Simulation summary

| Compound | Symmetry | System | Method | Result | experiment |
|---|---|---|---|---|---|
| TaKSiO5 | #8 | - | r2SCAN meta-GGA | formation energy -2.94 eV/atom | - |
| AgNaSe | #129 | - | HSE06 hybrid DFT | calculated least direct gap 0.97 eV | - |
| Sc6PtCl10 | #12 | - | r2SCAN+rVV10 | formation energy -2.12 eV/atom | - |
| AcAsO4 | I41/a | - | HSE06 hybrid DFT | calculated least direct gap 5.99 eV | - |
| CdI2-type SiS2 | - | - | r2SCAN+rVV10 | volume 18.3 Å³/atom | SiS2 (I-42d): volume = 21.34 Å³/atom (diffraction) |
| Na3H3O2 | #44 | - | DFT (PBEsol) | largest longitudinal piezoelectric stress coefficient 1.01 C/m²; hydrostatic piezoelectric coefficient 16.2 pC/N; largest coupling of a longitudinal thickness vibration 19.4 %; least principal strain coefficient in a field along the polar axis -6.4 pC/N; largest coupling of a shear thickness vibration 73.8 % | - |
| ordered Hf0.5Ti0.5Ru | #225 | - | r2SCAN meta-GGA | phonon-limited resistivity at 300 K along the best direction in r2SCAN 7.90 μΩ cm; ratio of the highest to the lowest resistivity by direction in r2SCAN 1; phonon-limited resistivity at 77 K by Ziman's formula in r2SCAN 0.92 μΩ cm; rise of the phonon-limited resistivity with temperature at 300 K in r2SCAN 0.38 % per K; Drude lifetime of the electrons at 300 K 63.0 fs; plasma energy in r2SCAN 3.13 eV | - |
| Ti2CP | #194 | - | r2SCAN meta-GGA | plasma energy in r2SCAN 4.24 eV; resistivity at 300 K of a square wire 8 nm wide in r2SCAN 37.4 μΩ cm; phonon-limited resistivity at 77 K by Ziman's formula in r2SCAN 1.72 μΩ cm; rise of the phonon-limited resistivity with temperature at 300 K in r2SCAN 0.457 % per K; Drude lifetime of the electrons at 300 K in r2SCAN 8.9 fs; ratio of the highest to the lowest resistivity by direction in r2SCAN 1.63 | - |
| Ti3Ba4GeO12 | #38 | without spin polarization | r2SCAN+rVV10 | density 6.32 g/cm³; cohesive energy 6.32 eV/atom | - |
| ThB12 | #225 | - | r2SCAN meta-GGA | density 5.48 g/cm³; energy above competing phases 27 meV/atom; cohesive energy 6.43 eV/atom; states at Fermi level 0.12 per eV per atom | - |
| VLaO4 | #14 | - | r2SCAN meta-GGA | volume 13.9 Å³/atom | volume = 13.90 Å³/atom (293 K, diffraction) |
| wurtzite InP | - | - | rev-vdW-DF2 | formation energy -0.20 eV/atom | InP (F-43m): formation enthalpy = -0.46 eV/atom (298 K) |